[HSE06] AgCs₂F₄ (space group Cmce, No. 64): lattice constant a = 14.258 Å, lattice constant b = 6.594 Å, lattice constant c = 6.605 Å
[r²SCANh] yellow ClIn: formation energy = -0.98 eV per atom [lab value: formation enthalpy = -186.2 kJ/mol, or -0.9649 eV/atom (cubic, 298 K)]
[r²SCAN+D4] CsCl-type AgSc: lattice constant a = 3.403 Å [lab value: a = 3.412 Å (diffraction)]
[revPBE] V2CAs (space group P63/mmc): formation energy = -0.50 eV per atom
[r²SCAN0] CoSnTi (space group F4̄3m, No. 216): spin moment of Ti = 0.79 μB, spin moment of Co = 1.98 μB
[HSE06+D3] INa (space group Fm3̄m, No. 225) (remark: without LO-TO splitting): highest zone-center phonon frequency = 138 cm⁻¹ [lab value: INa (Fm-3m): highest zone-centre phonon = 115 cm⁻¹ (film, far-infrared transmission)]
[revPBE] gamma(H)-Bi₂MoO₆ (remark: it relaxed far from the starting structure): volume = 19.4 Å³ per atom [lab value: Bi2MoO6 (Pca21): volume = 13.64 Å³/atom (diffraction)]
[HSE06] tetragonal TlS (space group I4/mcm): formation energy = -0.25 eV per atom [lab value: formation enthalpy = -52.72 kJ/mol (298 K)]
[B3LYP] B₄Li₂O₇ (space group I4₁cd, No. 110): bulk modulus = 44 GPa
[AM05] CCsNS (space group Pnma, No. 62): lattice constant a = 8.173 Å, lattice constant b = 6.585 Å, lattice constant c = 8.455 Å [lab value: a = 7.978, b = 6.332, c = 8.332 Å (diffraction, on the paper's own axes)]
[AFQMC] chalcopyrite CdP₂Si, on the r2SCAN structure (remark: in a supercell of 8 atoms, carried to the infinite crystal by the RPA): volume = 21.0 Å³ per atom
[PBE+D3] ClO₃Rb (space group R3m, No. 160): volume = 18.0 Å³ per atom [lab value: volume = 17.51 Å³/atom (diffraction)]
[r²SCAN+rVV10] zinc-blende BrCu: highest phonon at Γ with LO-TO splitting = 165 cm⁻¹, LO phonon at Γ = 165 cm⁻¹ [lab value: zone-centre LO phonon = 169 cm⁻¹ (from spacing of broad-band emission structure, low temperature, luminescence phonon structure)]
[optB86b-vdW] Ti3GeC2 (space group P63/mmc): isotropic shear modulus = 134 GPa, isotropic Young's modulus = 324 GPa, isotropic Poisson's ratio = 0.207, elastic constant C11 = 366 GPa, elastic constant C12 = 96.1 GPa, elastic constant C13 = 99.3 GPa [lab value: shear modulus = 135 GPa (300 K, resonant ultrasound spectroscopy), Young's modulus = 340 GPa (300 K, ultrasonic pulse echo), Poisson's ratio = 0.196 (polycrystal, 298 K, resonant ultrasound spectroscopy)]
[B3LYP] FeNdO₃ (space group Pnma, No. 62): lattice constant a = 5.688 Å, lattice constant b = 7.830 Å, lattice constant c = 5.487 Å [lab value: a = 5.578, b = 7.764, c = 5.455 Å (295 K, powder XRD, on the paper's own axes)]
[vdW-DF-cx] B20 CoSi (space group P2₁3, No. 198): spin moment of Co = 0.00 μB
[PBE+U] chalcopyrite GeMnP₂: lattice constant a = 5.713 Å, lattice constant c = 10.760 Å
[rVV10] Heusler Co₂FeGe (space group Fm3̄m, No. 225): formation energy = -0.10 eV per atom [lab value: formation enthalpy = -46 kJ/mol (give or take 0.022, at 298 K, by direct synthesis calorimetry)]
[r²SCAN+U] MnO₃Si clinopyroxene: isotropic shear modulus = 48.0 GPa, isotropic Young's modulus = 121 GPa, isotropic Poisson's ratio = 0.257, elastic constant C11 = 204 GPa, elastic constant C12 = 88.8 GPa, elastic constant C13 = 76.1 GPa
[optB88-vdW] C15 Pt₂Tm: formation energy = -1.13 eV per atom
[HSEsol] C15 Bi₂Cs: Debye temperature = 120 K [lab value: Debye temperature = 123 K (single crystal, calorimetric, low-temperature specific heat)]
[r²SCAN-L] PbCl2-type S₂Th (space group Pnma, No. 62): volume = 22.6 Å³ per atom [lab value: volume = 22.25 Å³/atom (diffraction)]
[r²SCAN0] AlC₃Nb₄ (space group P6₃/mmc, No. 194): volume = 12.8 Å³ per atom
[PBE0] Ba3NiSb2O9 (space group P63mc): volume = 13.9 Å³ per atom [lab value: volume = 14.15 Å³/atom (diffraction)]
[PBE] β-Bi₂Mo₂O₉ (remark: without LO-TO splitting): highest zone-center phonon frequency = 898 cm⁻¹
[revPBE] BaGd₂O₅Zn (space group Pnma, No. 62): static dielectric constant = 30.3 [lab value: static permittivity = 17.2 (ceramic, at 9.8 GHz)]
[r²SCAN0] rhombohedral AlNdO₃: formation energy = -3.67 eV per atom [lab value: formation enthalpy = -1794.1 kJ/mol (perovskite, 298 K)]
[revTPSS] Bi₂PbS₄ (space group Pnma, No. 62): formation energy = -0.45 eV per atom
[AM05] ZnIn2Te4 (space group I-4): lattice constant a = 6.155 Å, lattice constant c = 12.424 Å [lab value: a = 6.122, c = 12.24 Å (defect chalcopyrite, 298 K)]
[PBEsol] Hg₂O₄S (space group P2/c, No. 13): volume = 17.0 Å³ per atom [lab value: volume = 16.61 Å³/atom (diffraction)]
[G0W0@PBE] CsDyTe₃Zn (space group Cmcm, No. 63), on the r2SCAN+rVV10 structure (remark: 4f levels left out): calculated least direct gap = 2.48 eV [lab value: band gap = 2.12 eV (approximate value)]
[vdW-DF-cx] Br₂LaS₂Sb (space group P2₁/c, No. 14): formation energy = -1.37 eV per atom